Computed values

MnPt (#123) by PBEsol => density of states within about 0.4 eV of the Fermi level 0.591 states/eV per atom, largest spin moment on one atom 3.444 μB [lab value: ordered moment 4.3 μB (tetragonal, for Mn, 290 K)]
S2SnZn, free-standing 2D crystal, in the SnZnSe2 lattice by PBE (remark: doubtful) => ionization potential 5.9 eV
SSe2Te2Zn5 (#160), under uniaxial strain of +2.4% in the [11-20] direction by PBE => volume 25 Å³ per atom
selenium (#51), (100)-plane biaxial strain: -1.2% by vdW-DF2 => volume 27 Å³ per atom [lab value: unstrained Se (P21/c): volume 29.81 Å³/atom (299 K, diffraction)]
GeO8Si2Zr (#10), (100)-plane biaxial strain: -2% by PBE => mean electron mass 0.74 electron masses
AsHg3ISe4, free-standing 2D crystal, in-plane strain: +1%, biaxial by LDA (remark: doubtful) => electron affinity 3.7 eV
cubic ZrO2 (Fm-3m) by WC => theoretical band gap 3.4 eV [lab value: band gap 5.8 eV (cubic fluorite, indirect)]
Ir3MnN (Pm-3m) by PET-OMat-S (machine-learned potential) (remark: not the ground state; without LO-TO splitting) => top optical phonon 262 cm⁻¹
C4Nb5TiW2 (#6), under uniaxial strain of -0.8% in the [001] direction by PET-MAD-S 1.6 (machine-learned potential) => energy relative to the unstrained cell 0.824 meV/atom, uniaxial stress, positive in tension -2.351 GPa
ordered ZnSe0.4Te0.6 (#119), under uniaxial strain of +3% in the [001] direction by LDA => volume 26 Å³ per atom
Co2Ge4NiPd (#6), uniaxial [010] strain of +2%, laterally clamped by PBE => density of states within about 0.2 eV of the Fermi level 0.306 states/eV per atom
C2SiTa (#156) by PET-MAD-S 1.6 (machine-learned potential) => energy of formation 0.0 eV per atom
Hf2Ni2Si3Ta (#8), (001) biaxial strain, ε∥ = -2.4%, ε⊥ = 0 by PBEsol (remark: doubtful) => energy relative to the unstrained cell 25.95 meV/atom
ordered WS0.25Se1.75 (#156) by rev-vdW-DF2 => theoretical band gap 0.8 eV
WSSe (Cm), +1.6% biaxial strain in the (100) plane by PET-MAD-S 1.6+D3(BJ) (machine-learned potential) => energy relative to the unstrained cell 8.033 meV/atom, mean in-plane stress, positive in tension 4.154 GPa
AsBi3Ca2Mg4 (#8) by PBE => lattice constant a 17.19 Å, lattice constant b 4.686 Å, lattice constant c 8.116 Å, density 5.057 g/cm³, mean distance to the nearest neighbour 2.902 Å, β of the conventional cell 118.0 °